First-principles data

r²SCAN run on Ir2PtAl4 [R-3m] finished: volume = 14.9 Å³ per atom
r²SCAN run on LaPbSbO6 [P312, trigonal], at 10 GPa finished: volume = 13.9 Å³ per atom
r²SCAN run on chalcopyrite CdSnSb2, -1.2% biaxial strain in the (100) plane finished: volume = 34.6 Å³ per atom
r²SCAN+D3(BJ) run on Pt3Se4S2 [C2/m, monoclinic] finished: volume = 20.4 Å³ per atom
PET-OMat-S (machine-learned potential) run on beta-tellurium trioxide, +1.2% biaxial strain in the (0001) plane finished: volume = 12.4 Å³ per atom [expt.: unstrained TeO3 (R-3c): volume 11.27 Å³/atom (diffraction)]
HSE run on AcAg2BSe3S [P1, triclinic] finished: volume = 22.3 Å³ per atom
r²SCAN run on Au2Pd [I4/mmm, tetragonal] finished: volume = 16.8 Å³ per atom
GGA-PBEsol run on PtAu3 [C2/m, monoclinic], -2.4% biaxial strain in the (001) plane finished: volume = 16.3 Å³ per atom
HSE run on TlMgInCl6 [P312, trigonal] finished: volume = 30.1 Å³ per atom
HSE run on KNaAg2C4N4 [P2/m], at 6 GPa finished: volume = 15.5 Å³ per atom
GGA-PBEsol run on LiPbSb [F-43m] finished: volume = 30.6 Å³ per atom
PET-OMat-S+D3(BJ) (machine-learned potential) run on bulk Janus 3R-MoSSe, +1.5% biaxial strain in the (0001) plane finished: volume = 18.9 Å³ per atom